Compound; Space group; System; Theory; Calculated energy band gap [eV]; measured
Ba2TiO4; P21/c; -; r²SCANh; 5.6; -
Ba3Sr2Ti5O15; C2/m; on the r2SCAN structure; PBEsol with its own U and V; 3.0; Ba0.6Sr0.4TiO3 (alloy, Pm-3m): optical gap 3.1 eV (ceramic, UV-vis absorption)
CdI2-type GeI2; -; after r2SCAN+rVV10 structural relaxation; CAM-B3LYP; 5.1; band gap 2.59 eV (optical measurement)
α-SnSe; -; -; optB86b-vdW; 0.5; band gap 0.9 eV (Pnma, indirect)
RbFeMo2O8; P-3m1, #164; -; r²SCAN0; 5.3; -
NaI; Fm-3m, #225; -; r²SCANh; 5.0; band gap 5.8 eV
cubic spinel Ge3N4; -; at the r²SCAN equilibrium geometry; G₀W₀@r²SCAN, plus r²SCAN's shift by spin-orbit coupling; 3.6; -
ilmenite-type CoTiO3; -; geometry: r2SCAN+U; PBEsol with its own U and V; 4.2; band gap 2.28 eV